First-principles data

Task: estimate the rVV10 result for rhombohedral SnS2 in R-3m, #166 (-1.6% biaxial strain in the (0001) plane).
Answer: calculated electronic band gap 1.14 eV
Experiment gives unstrained SnS2 (P-3m1) a band gap of 2.2 eV (298 K, direct).

Task: estimate the DFT (PBEsol) result for cubic Sn2Pd in Fm-3m, #225 (+1.5% uniaxial strain along [001]).
Answer: average volume per atom 22.4 Å3/atom
Experimentally, unstrained Sn2Pd (I41/acd) has a volume of 21.37 Å³/atom (diffraction).

Task: estimate the DFT (PBEsol) result for monoclinic Ti2LaKO6 in C2/m, #12 (-1% uniaxial strain along [010]) (remark: without LO-TO splitting).
Answer: highest-frequency Γ mode without LO–TO splitting 822 1/cm

Task: estimate the MS2 result for monoclinic Sc4PAsBi2 in P2/m, #10.
Answer: calculated electronic band gap 0.00 eV

Q: What does PET-OMat-S (machine-learned potential) give for Nb6PdGa in Pm-3?
A: The bulk modulus B_0 is 155 GPa.

Task: estimate the DFT (PBEsol) result for tetragonal SnAg2Ni2Sb in P4mm, #99 (on the lattice of Ag2Au2SnSb).
Answer: calculated electronic band gap 0.00 eV

Q: What does SCAN+rVV10 give for delafossite LaCuO2 in R-3m (+1.2% biaxial strain in the (0001) plane)?
A: The average volume per atom is 18.1 Å3/atom.
Experimentally, unstrained LaCuO2 (R-3m) has a volume of 18.10 Å³/atom (diffraction).

Task: estimate the PBEsol+DMFT result for Nb2VAu9 in P-3m1.
Answer: calculated electronic band gap 0.00 eV

Q: What does DFT (r2SCAN) give for monoclinic ZnAg2GeSe2Te2 in C2, #5 (remark: without LO-TO splitting)?
A: The highest-frequency Γ mode without LO–TO splitting is 252 1/cm.

Task: estimate the DFT (PBEsol) result for rhombohedral Ba4OSe3 in R-3m, #166.
Answer: bulk modulus B_0 45 GPa

Q: What does SG4 give for HfPbSi2O8 in I-4m2?
A: The directionally averaged hole effective mass (harmonic mean) is 2.386 mₑ.

Q: What does r²SCAN+D3(BJ) give for monoclinic LiNa3Cs2SbAs in Pm, #6?
A: The directionally averaged hole effective mass (harmonic mean) is 0.856 mₑ.